In the lab, SnO2 (P42/mnm) shows a shear modulus of 98 GPa (polycrystal, ultrasonic), a Young's modulus of 263 GPa (298 K), a C11 of 261.7 GPa (cassiterite (rutile structure), 298 K), a C12 of 177 GPa (single crystal, ultrasonic pulse superposition), a C13 of 156 GPa (single crystal, ultrasonic pulse superposition) and a C33 of 449.6 GPa (cassiterite (rutile structure), 298 K). rigid-ion Morse (force field) predicts that rutile SnO₂ (started as rutile) has a shear modulus (VRH average) of 116.7 GPa, a modulus of elasticity (Hill average) of 296.1 GPa, a single-crystal elastic constant C11 of 302.1 GPa, a single-crystal elastic constant C12 of 188.1 GPa, a single-crystal elastic constant C13 of 131.4 GPa and a single-crystal elastic constant C33 of 421.6 GPa.